crystal	space group	system	experiment	method	remark	calculated E_gap [eV]
ordered Ge0.5Si0.5O2(010) surface	P2_1/c, #14	4.3 Å film	-	HSE06@PBE	-	5.0
PbSSnTe(11-20) surface	R3m, #160	8.6 Å film	-	r²SCAN+rVV10	-	1.0
monoclinic gallium telluride	-	-	band gap = 1.69 eV (298 K)	PBE0@PBE	-	1.9
ordered HfSn0.5Si0.5O4	P-1, #2	-	-	DFT-PBEsol	-	2.9
ScSi4V(110) surface	F222, #22	8.3 Å film	-	DFT-r2SCAN	-	0.0
PtSn4	Ccce	-	band gap = 0 eV (orthorhombic PtSn4 type, metallic, no gap)	DFT-PBEsol	-	0.0
orthorhombic tin selenide	Pnma, #62	two-dimensional crystal, 1 layer	SnSe (alpha phase, Pnma): band gap = 1.4 eV (few layers, film, 6 layers, 4.2 K, scanning tunneling spectroscopy)	LAK	-	1.3
cubic zinc selenide(110) surface	-	9.8 Å film	bulk ZnSe (F-43m): band gap = 2.58 eV (298 K, direct)	DFT (LDA)	-	1.8
TiWRh2	P4/mmm	(110) surface, 9.8 Å film	-	WC	-	0.0
STe2Zn3	P3m1, #156	-	-	rSCAN	-	0.9
Al2As2InP	Cm, #8	-	-	DFT-PBEsol	-	1.2
TaAsP	C2/m	(100) surface, 15.9 Å film	-	HSE03	-	0.0
AlCaSi	-	(11-20) slab, about 10 Å thick (on the ordered crystal's own axes), with Sr for the outermost Ca	-	MS2	-	0.0
indium phosphide	-	(110) slab, about 8 Å thick, with Y for the outermost In	-	DFT-PBE	-	0.6
PtCuO2	Pmna	(110) surface, 8.2 Å film	-	DFT-PBEsol	-	0.0
TiW2	C2/m, #12	-	-	DFT-PBE	-	0.0
ScYAlN3	P3m1	(11-20) surface, 9.5 Å film	-	DFT-r2SCAN	-	1.3
Mo2Te3S	Cm	-	-	r²SCAN+rVV10	-	0.7
1T-hafnium diselenide	-	two-dimensional crystal, 1 layer	bulk HfSe2 (P-3m1): band gap = 1.1 eV	PBE+D3(BJ)	-	0.5
ordered GeS0.5Te0.5(010) surface	Cm, #8	17.9 Å film	-	HSE03	doubtful: the cells may differ in a second way, such as a distortion that only some of them made, so their differences needn't come from the stated change	0.8
gold(III) oxide(010) surface	Fdd2, #43	12.8 Å film	-	r²SCAN+D4	-	0.4
ordered In0.5Ga0.5As0.5Sb0.5	Pmn2_1, #31	-	-	DFT-r2SCAN	-	0.0
AsIn3P2	I-4m2, #119	-	-	DFT-HSE06	-	0.8
SnSi	Pmma	-	-	DFT-PBE	-	0.0
InGa2AlP4	Cm	(010) surface, 7.8 Å film	-	DFT-r2SCAN	-	2.0
boron nitride	P-6m2, #187	two-dimensional crystal, 3 layers	BN (P-6m2): optical gap = 6.15 eV (nanostructure, 1 layer, 4 K, deep-UV reflectance contrast)	HSE06@PBE	-	5.7
ordered Sn0.5Ge0.5Te(110) surface	P4/mmm, #123	12.2 Å film	-	DFT-HSE06	-	0.7
Al2CoPt(010) surface	Pmc2_1, #26	5.2 Å film	-	DFT-PBEsol	-	0.0
wurtzite aluminum nitride(11-20) surface	P6_3mc, #186	9.4 Å film	bulk AlN (wurtzite, P63mc): band gap = 6.2 eV (300 K, direct)	SCAN	-	3.4
SnGeO4	Cmmm	-	-	DFT-HSE06	-	2.8
CdHgS2	P3m1	-	-	DFT-HSE06	-	1.2
SSeSn	P6_3mc, #186	two-dimensional crystal, 2 layers	SSeSn (alloy, P-3m1): band gap = 1.59 eV (nanostructure, diffuse reflectance)	HSE06@PBE	-	1.5